Computed values

We ran PET-OMat-S (machine-learned potential) on In3Al3N4As2 (P3m1) and found that its lowest optical phonon at the zone centre (negative if imaginary) is 21.76 cm⁻¹. We ran HSE12 on Cr2PdCu (P4/mmm) (remark: doubtful: it relaxed to a cell whose proportions differ from the given one's by over 8%) and found that its volume is 15 Å³ per atom. We ran HSE06+D3 on C7H6N2 (P21) (at 0.5 GPa) and found that its theoretical band gap is 4.3 eV. We ran PBEsol on CaRhF6 (R-3) (remark: doubtful) and found that its volume is 15 Å³ per atom. We ran r²SCAN+rVV10 on Mo2VSe2Te4 (P3m1) and found that its magnetic moment is 0.1 μB per atom. When TlSe-type InGaSe2 (I4/mcm) (+2.4% [110] uniaxial strain) is calculated with HSE06, the theoretical smallest direct gap is 0.381 eV, the energy relative to the unstrained cell is 1.459 meV/atom and the uniaxial stress, positive in tension is 0.733 GPa. Experimentally, HgTe (F-43m) has a band gap of 0 eV (a semimetal, at an unstated temperature). When wurtzite mercuric telluride is calculated with BLYP, the theoretical band gap is 0.0 eV. When PtPd5 (P-62m) is calculated with LDA, the density of states within about 0.2 eV of the Fermi level is 2.222 states/eV per atom.